PBE+U run on Rb2NiGe2O6 (space group C2221) finished: total magnetic moment per atom = 0.18 μB/atom
vdW-DF run on Hf2MoS3Te3 (space group Cm) finished: atomic volume = 26.8 Å³/atom
SevenNet-l3i5 (machine-learned potential) run on Sr2CaF6 (space group Immm) (remark: without LO-TO splitting) finished: highest-frequency Γ mode without LO–TO splitting = 336 cm-1
PBEsol run on Ga5AlN5P (space group P3m1), strained +1.5% in shear between [1-100] and [11-20] finished: average DOS within approximately ±0.4 eV of the Fermi level = 0.051 states/eV per atom, E(ε) − E(0) = 0.802 meV atom⁻¹, shear stress τ = 1.380 GPa
PBE+D3(BJ) run on SnZnO2 (space group P4mm) finished: minimum optical phonon frequency ω_min at the Γ point (imaginary modes negative) = 144.5 cm-1, average high-frequency dielectric constant = 6.176, static refractive index n(0) averaged over directions = 2.485
PBEsol run on MgInAlO4 (space group R3m), under 4 GPa finished: ΔV/V0 = -2.253 %
PBE run on ordered W0.5Mo0.5Co3 (space group P-6m2) finished: average DOS within approximately ±0.2 eV of the Fermi level = 0.713 states/eV per atom, spin polarization ratio near the Fermi energy = -15.42 %, maximum atom-resolved spin moment = 0.383 Bohr magnetons
PBEsol run on α-Ti (space group P63/mmc), +0.8% isotropic strain within the (0001) plane finished: minimum optical phonon frequency ω_min at the Γ point (imaginary modes negative) = 129.2 cm-1
PBE run on PtAuIn4 (space group R-3m), +2.25% biaxial strain in the (0001) plane, other dimensions held finished: average DOS within approximately ±0.2 eV of the Fermi level = 0.371 states/eV per atom, E(ε) − E(0) = 10.73 meV atom⁻¹, mean in-plane stress (negative in compression) = 2.950 GPa
PBEsol run on CoZnTe2 (space group R3m) finished: average DOS within approximately ±0.2 eV of the Fermi level = 0.687 states/eV per atom, mean Fermi velocity ⟨vF⟩ = 3.501 10⁵ m/s, spin polarization ratio near the Fermi energy = -11.31 %, maximum atom-resolved spin moment = 1.269 Bohr magnetons
rev-vdW-DF2 run on hexagonal GeSb4Te7, +1% isotropic strain within the (0001) plane finished: lattice parameter along the a axis = 4.353 Å, c-axis lattice parameter = 23.34 Å, density = 6.299 g/cm³, mean nearest-neighbour (NN) spacing = 3.045 Å, minimum distance from Sb to its nearest neighbors = 3.035 Å, distance from Sb to its farthest first-shell neighbor = 3.204 Å [measured: unstrained GeSb4Te7 (hexagonal layered 12-layer stack, P-3m1): a = 4.24, c = 23.8 Å (powder X-ray diffraction); unstrained GeSb4Te7 (trigonal, P-3m1): density = 6.503 g/cm³ (calculated from lattice parameters)]
GW (G0W0@PBE) run on rock-salt ZnO (space group Fm-3m) finished: calculated minimum direct band gap = 3.385 eV [measured: ZnO (wurtzite, P63mc): band gap = 3.2 eV]
r2SCAN run on NaMnGaF6 (space group P-31c) finished: maximum atom-resolved spin moment = 4.650 Bohr magnetons
PBE run on ordered In0.5Al0.5Sb (space group R3m), under 2 GPa finished: lattice parameter along the a axis = 4.481 Å, c-axis lattice parameter = 21.97 Å, density = 5.025 g/cm³, mean nearest-neighbour (NN) spacing = 2.702 Å, minimum distance from Al to its nearest neighbors = 2.657 Å, distance from Al to its farthest first-shell neighbor = 2.710 Å
GLLB-SC run on Ge2STe (space group Cm), at 2 GPa finished: calculated minimum direct band gap = 0.784 eV
PBE run on Fe2CoNiB4 (space group Pm), -1% isotropic strain within the (001) plane finished: lattice parameter along the a axis = 3.933 Å, unit cell dimension b = 2.954 Å, c-axis lattice parameter = 5.388 Å, density = 7.229 g/cm³, mean nearest-neighbour (NN) spacing = 1.949 Å, minimum distance from Fe to its nearest neighbors = 2.108 Å
PBEsol run on Sn2PtS4Se2, sheet, +0.8% biaxial strain in its plane finished: valence band maximum below the vacuum level = 6.21 eV
PBE0 run on ordered W0.5Mo0.5Te2, atomically thin sheet finished: calculated minimum direct band gap = 2.171 eV
revPBE+D3(BJ) run on SnGeSi2O8 (space group Pm), under 2.5 GPa finished: calculated band gap = 2.18 eV
GW (G0W0@PBEsol) run on Li2PdO2 (space group Immm), -2.25% uniaxial strain along [010], other dimensions held finished: calculated minimum direct band gap = 3.439 eV
LDA run on PbReS2Se2 (space group P3m1), under 1.5 GPa finished: average DOS within approximately ±0.2 eV of the Fermi level = 0.847 states/eV per atom
PET-MAD-S 1.6 (machine-learned potential) run on SrHfO3 (space group Imma) finished: atomic volume = 13.7 Å³/atom
revPBE run on PbZnS2 (space group P-6m2) finished: calculated band gap = 0.46 eV
PBE run on chalcopyrite CuAlSe2, +3% isotropic strain within the (001) plane finished: E(ε) − E(0) = 8.548 meV atom⁻¹, mean in-plane stress (negative in compression) = 2.087 GPa
HSE06@PBE run on chalcopyrite BeSiN2 (space group I-42d), +0.8% uniaxial strain along [001] finished: calculated band gap = 4.92 eV
PBE run on ScYAl2O6 (space group Imm2) finished: average electron effective mass = 1.50 m_0
vdW-DF-cx run on Sn2ZnTe3 (space group P-3m1) (remark: doubtful) finished: average DOS within approximately ±0.2 eV of the Fermi level = 0.163 states/eV per atom
PBE+D3(BJ) run on InGa3N2As2 (space group Amm2) finished: average DOS within approximately ±0.2 eV of the Fermi level = 0.177 states/eV per atom
GW (G0W0@PBE) run on ordered In0.5Al0.5P (space group P-4m2), -3% [001] uniaxial strain, lateral dimensions fixed finished: calculated band gap = 2.22 eV [measured: In0.5Al0.5P (zincblende random alloy, F-43m): smallest direct gap = 2.6 eV (film, low-temperature optical absorption)]
AM05 run on LiCaGa (space group P-6m2), at the lattice parameters of LiCaSn (remark: doubtful) finished: average DOS within approximately ±0.2 eV of the Fermi level = 0.822 states/eV per atom
PBE run on In2GaAlO6 (space group R3) finished: lattice parameter along the a axis = 5.257 Å, c-axis lattice parameter = 13.78 Å, density = 6.379 g/cm³, mean nearest-neighbour (NN) spacing = 1.974 Å
rSCAN run on BaSrZr2O6 (space group P4/mmm) finished: average electron effective mass = 0.51 m_0